First-principles data

C2Si3 [Cm], -2.4% strain applied along the [100] axis / non-SCC DFTB (tight binding) / cell volume per atom 13.6 Å^3/atom
SrPd2Si2 [I4/mmm] / r2SCAN / cell volume per atom 18.5 Å^3/atom
bcc Ti / PET-OMAD-S (machine-learned potential) / cell volume per atom 16.5 Å^3/atom [experimental value: volume 17.68 Å³/atom (298 K, diffraction)]
raspite (PbWO4) [P21/c], +1% uniaxial strain along [100] / PET-OMat-S (machine-learned potential) / cell volume per atom 16.0 Å^3/atom [experimental value: unstrained PbWO4 (P21/c): volume 14.89 Å³/atom (diffraction)]
GaAlAsSb [P3m1], -1% strain applied along the [1-100] axis / r2SCAN / cell volume per atom 25.7 Å^3/atom
WMo3Te8 [Imm2], +1.2% strain applied along the [001] axis / rev-vdW-DF2 / cell volume per atom 25.6 Å^3/atom
In4AlBAs6 [P3m1] / PBEsol / cell volume per atom 24.9 Å^3/atom
TiRuIrAl [P4mm], +3% uniaxial strain along [001] / r2SCAN / cell volume per atom 14.2 Å^3/atom
NbVSe5 [Pmn2_1] / r2SCAN / cell volume per atom 27.4 Å^3/atom
tetragonal BaFe2As2 [I4/mmm] / MACE-MPA-0 (machine-learned potential) / cell volume per atom 19.6 Å^3/atom [experimental value: volume 20.43 Å³/atom (293 K, diffraction)]
Hf2Ta2NbC5 [R-3m], -1% biaxial strain parallel to (0001) / PBE / cell volume per atom 11.4 Å^3/atom
NbMoRu2 [P4/mmm], +0.75% biaxial strain parallel to (100) / PBEsol / cell volume per atom 15.0 Å^3/atom
TiMoN2 [Pmm2] / rSCAN / cell volume per atom 9.8 Å^3/atom
Ag2I3 [R-3c], 1.5 GPa / PET-MAD-S 1.6 (machine-learned potential) / cell volume per atom 30.8 Å^3/atom
HfSi2Ge3 [Cm] / PBEsol / cell volume per atom 20.0 Å^3/atom
BiSbS2I2 [Pmn2_1] / SevenNet-0+D3(BJ) (machine-learned potential) / cell volume per atom 29.5 Å^3/atom
PtPd3Ni2Si3 [Amm2], -1% strain applied along the [001] axis / PBEsol / cell volume per atom 13.0 Å^3/atom
Sn3GeO8 [Immm], -1.5% strain applied along the [010] axis / PBE / cell volume per atom 11.8 Å^3/atom
InF3 [Pm-3m], -3.6% biaxial strain parallel to (001) / LDA / cell volume per atom 15.9 Å^3/atom [experimental value: unstrained InF3 (R-3c): volume 15.19 Å³/atom (diffraction)]
Hf4Zr3C3N4 [I4mm], +1% strain applied along the [100] axis / PBE / cell volume per atom 12.3 Å^3/atom
InAlSn2O6 [R3], -0.5% biaxial strain parallel to (0001) / PBEsol / cell volume per atom 12.3 Å^3/atom
ZnSnO3 [R32], -2% biaxial strain parallel to (0001) / MACE-MPA-0 (machine-learned potential) / cell volume per atom 11.6 Å^3/atom
La2In2N3F3 [Pm] / SevenNet-l3i5+D3(BJ) (machine-learned potential) / cell volume per atom 16.1 Å^3/atom
Ga4TeSe2S [P3m1] / PET-OMat-S+D3(BJ) (machine-learned potential) / cell volume per atom 24.9 Å^3/atom